Computed values

| compound | symmetry | theory | remark | result | experimental value |
|---|---|---|---|---|---|
| CaCd2P2 | P-3m1 | r2SCAN meta-GGA | - | frequency of the highest phonon mode 309 cm⁻¹; highest zone-center longitudinal optical phonon frequency 309 cm⁻¹; centroid of the phonon DOS 166 cm⁻¹; T_D derived from the average phonon frequency 319 K; widest phononic band gap 17 cm⁻¹; energy of zero-point lattice vibrations 31.0 meV per atom | - |
| Mn6OF11 | No. 5 | r2SCAN+U | may be too low, without LO-TO splitting | frequency of the highest phonon mode 542 cm⁻¹ | - |
| MgRhF6 | No. 149 | r2SCAN meta-GGA | - | frequency of the highest phonon mode 667 cm⁻¹; highest zone-center longitudinal optical phonon frequency 663 cm⁻¹; centroid of the phonon DOS 311 cm⁻¹; T_D derived from the average phonon frequency 596 K; widest phononic band gap 49 cm⁻¹; energy of zero-point lattice vibrations 57.7 meV per atom | - |
| BaSnS2 | No. 6 | r2SCAN+rVV10 | - | frequency of the highest phonon mode 339 cm⁻¹; highest zone-center longitudinal optical phonon frequency 337 cm⁻¹; centroid of the phonon DOS 147 cm⁻¹; T_D derived from the average phonon frequency 283 K; widest phononic band gap 33 cm⁻¹; energy of zero-point lattice vibrations 27.4 meV per atom | BaSnS2 (monoclinic, P21/c): Debye temperature = 198 K (powder, calorimetric, heat capacity) |
| Ag2Al2SnS6 | No. 12 | r2SCAN meta-GGA | - | frequency of the highest phonon mode 453 cm⁻¹; highest zone-center longitudinal optical phonon frequency 453 cm⁻¹ | - |
| CrMoSe2S2 | No. 187 | r2SCAN+rVV10 | may be too low, without LO-TO splitting | frequency of the highest phonon mode 463 cm⁻¹ | - |
| ordered Mg0.75Hg0.25O | No. 31 | r2SCAN meta-GGA | - | frequency of the highest phonon mode 662 cm⁻¹; highest zone-center longitudinal optical phonon frequency 662 cm⁻¹; centroid of the phonon DOS 353 cm⁻¹; T_D derived from the average phonon frequency 677 K; widest phononic band gap 32 cm⁻¹; energy of zero-point lattice vibrations 65.6 meV per atom | - |
| Mo2N (dimolybdenum nitride) | No. 194 | r2SCAN meta-GGA | - | frequency of the highest phonon mode 590 cm⁻¹; centroid of the phonon DOS 304 cm⁻¹; T_D derived from the average phonon frequency 583 K; widest phononic band gap 117 cm⁻¹; energy of zero-point lattice vibrations 56.6 meV per atom; specific isochoric heat capacity c_v at T = 298 K 0.298 J g⁻¹ K⁻¹ | - |